compound, space group, case, theory, volume [Å³ per atom], lab value
rock salt PbS, -, -, PET-OMAD-S (machine-learned potential), 25.7, "volume 26.06 Å³/atom (250 K, diffraction)"
3R-InSe, -, -, vdW-DF2, 33.8, -
LaYO3, P3m1, 3 + 3 superlattice, BEEF-vdW, 15.4, -
Cs2NaInI4, P2/m, +1% biaxial strain in the (001) plane, r²SCAN, 48.3, -
ordered CdSn0.5Si0.5As2, I-42m, -, r²SCAN, 26.1, -
ordered SnS1.5Te0.5, P-3m1, -0.5% biaxial strain in the (0001) plane, rVV10, 26.1, -
RhAu2Zn3, P4/mmm, -, HSE06, 15.1, -
RbLiGeF6, P312, -, r²SCAN, 15.4, -